formula & space group & observed & functional & result \\
\hline
Li18ZnNi3Mn4(CO3)8F18 & P3 & - & HSE06 & calculated minimum direct energy gap 2.59 eV \\
LaY3Rh3PtSbTe3 & Amm2 & - & r2SCAN+rVV10 & calculated minimum direct energy gap 0.56 eV \\
Tl2LaSbS4 & C2 & - & HSE06 & calculated minimum direct energy gap 1.73 eV \\
CaGeTe2 & Pm & - & HSE06 & calculated minimum direct energy gap 1.39 eV \\
TiFeRhAl & P42/mmc & - & HSE06 & calculated minimum direct energy gap 0.63 eV \\
LaBiO2Te & Cmcm & - & HSE06 & calculated minimum direct energy gap 1.96 eV \\
Rb2Sn2S3 & I213 & - & HSE06 & calculated minimum direct energy gap 1.65 eV \\
HfOS & Pnma & - & HSE06 & calculated minimum direct energy gap 3.43 eV \\
Al3VO7 & R3m & - & HSE06 & calculated minimum direct energy gap 4.96 eV \\
NiAs-type MgSe & - & MgSe (zinc blende, F-43m): band gap = 4.05 eV (300 K) & HSE06 & calculated minimum direct energy gap 3.38 eV \\
MgGa2Te4 & Pc & - & HSE06 & calculated minimum direct energy gap 2.32 eV \\
ZnSb2 & P41212 & - & HSEsol & calculated minimum direct energy gap 1.41 eV; mass density 5.63 g/cm^3; formation energy ΔEcp relative to the most competing phases 8 meV atom⁻¹ \\
AlN & P4332 & AlN (F-43m): smallest direct gap = 5.93 eV (film, spectroscopic ellipsometry) & HSE06 & calculated minimum direct energy gap 1.58 eV \\
SrZnBiH & P3m1 & - & HSE06 & calculated minimum direct energy gap 1.07 eV; mass density 6.66 g/cm^3; formation energy ΔEcp relative to the most competing phases -61 meV atom⁻¹ \\
chalcopyrite BeSnAs2 & I-42d & - & HSE06+D3 & calculated minimum direct energy gap 1.42 eV; mass density 5.45 g/cm^3; formation energy ΔEcp relative to the most competing phases -72 meV atom⁻¹ \\
Mg2CdCl6 & P-31m & - & HSE06+D3 & calculated minimum direct energy gap 5.85 eV; mass density 3.07 g/cm^3; formation energy ΔEcp relative to the most competing phases 7 meV atom⁻¹ \\
SrSnSe2 & R-3m & - & HSE06 & calculated minimum direct energy gap 1.59 eV; calculated band gap in the presence of spin-orbit coupling 1.53 eV \\
Bi2HfO4S & P21/c & - & HSE06 & calculated minimum direct energy gap 2.26 eV \\
CsYMgS3 & Cmcm & - & HSE06 & calculated minimum direct energy gap 3.95 eV \\
K2BaBeI6 & Cmc21 & - & HSE06 & calculated minimum direct energy gap 4.64 eV; calculated band gap in the presence of spin-orbit coupling 4.49 eV \\
Sc3Au3Sb4 & I-43d & - & HSE06 & calculated minimum direct energy gap 1.05 eV \\
WMoN4 & P-6m2 & - & HSE06 & calculated minimum direct energy gap 1.50 eV \\
orthorhombic HgO & - & - & r2SCAN & calculated minimum direct energy gap 1.96 eV \\
CuCd2Se2I & P3m1 & - & HSE06 & calculated minimum direct energy gap 1.37 eV \\